DFT results

[rVV10] Ge2Se3 (R-3): V/N = 24.8 Å^3/atom
[HSEsol] cubic barium calcium tungstate: V/N = 14.4 Å^3/atom [measured: Ba2CaWO6 (I4/m): volume = 14.76 Å³/atom (diffraction)]
[GGA-PBEsol] V5Ge (Cmmm): V/N = 13.0 Å^3/atom
[HSE] BiIn₄Cu₂SbTe₄ (C222, No. 21): V/N = 32.5 Å^3/atom
[HSE] YHf2N3 (P-3m1), -1% uniaxial strain along [0001]: V/N = 12.3 Å^3/atom
[GGA-PBEsol] Ba₄Ge₃O₁₀ (I4/mmm, No. 139), +1.5% [110] uniaxial strain: V/N = 13.1 Å^3/atom
[r2SCAN+SOC] WHfVC₃ (P3̄m1, No. 164): V/N = 10.5 Å^3/atom
[r²SCAN] Hg2InAlCl4 (Cm): V/N = 31.7 Å^3/atom
[SG4] zinc-blende GaAs (F-43m), +1.2% uniaxial strain along [111]: V/N = 22.7 Å^3/atom [measured: unstrained GaAs (F-43m): volume = 22.59 Å³/atom (diffraction)]
[GFN1-xTB (tight binding)] Sn₄SiGe₃ (Cm, No. 8): V/N = 28.1 Å^3/atom
[rVV10] P2Se (P21/m), +0.75% biaxial strain in the (001) plane: V/N = 22.6 Å^3/atom
[GGA-PBEsol] GaIn₂Na₃O₆ (P3̄1m, No. 162): V/N = 12.0 Å^3/atom
[GGA-PBEsol] GaZnHfMg (Pmmm, No. 47), biaxial ε∥ = +0.75%, (010) plane: V/N = 17.2 Å^3/atom
[r²SCAN] CsK2Cl3 (P-3m1): V/N = 34.7 Å^3/atom
[HSE] Rh₄Ti (I4/mmm, No. 139): V/N = 14.0 Å^3/atom
[r2SCAN+D3(BJ)-ATM] InZnRh₂V₂ (P4mm, No. 99): V/N = 14.9 Å^3/atom
[OFR2] Rh₂La₂Sb (Immm, No. 71): V/N = 22.7 Å^3/atom
[r2SCAN+SOC] Sr2Y (R-3m): V/N = 46.0 Å^3/atom
[HISS] PtCa₄ (P2/m, No. 10): V/N = 38.2 Å^3/atom
[r²SCAN] Cu₃Pd (I4/mmm, No. 139): V/N = 12.4 Å^3/atom [measured: Cu3Pd (P4/mmm): volume = 12.50 Å³/atom (diffraction)]
[GFN1-xTB (tight binding)] gallium nitride (R3m, No. 160), 7.5 GPa: V/N = 12.1 Å^3/atom [measured: GaN (P63mc) at ambient pressure: volume = 11.52 Å³/atom (diffraction)]
[DFT-LDA] Ge₅SSe₄ (C2/m, No. 12): V/N = 20.5 Å^3/atom
[GGA-PBEsol] MgBa₂Se₃ (Immm, No. 71): V/N = 30.2 Å^3/atom
[GGA-PBEsol] Ta4CuNiAl4 (Amm2): V/N = 15.1 Å^3/atom
[GGA-PBEsol] Be2SSe (P-4m2), at 2 GPa: V/N = 15.2 Å^3/atom
[r²SCAN] AlCu₂Ta (Cmmm, No. 65): V/N = 13.7 Å^3/atom
[optB88-vdW] PdPbF6 (R-3), +1% biaxial strain in the (0001) plane: V/N = 15.6 Å^3/atom
[MACE-MPA-0 (machine-learned potential)] MoWIrCu (F222): V/N = 14.5 Å^3/atom
[r²SCAN] V3Ru (Pm-3n): V/N = 13.3 Å^3/atom
[r2SCAN0] CdMgS₂ (Cm, No. 8): V/N = 23.8 Å^3/atom
[SevenNet-l3i5 (machine-learned potential)] AuRuHf₂ (Fm3̄m, No. 225): V/N = 18.5 Å^3/atom
[OFR2] Rh₂Pt (P3̄m1, No. 164): V/N = 14.1 Å^3/atom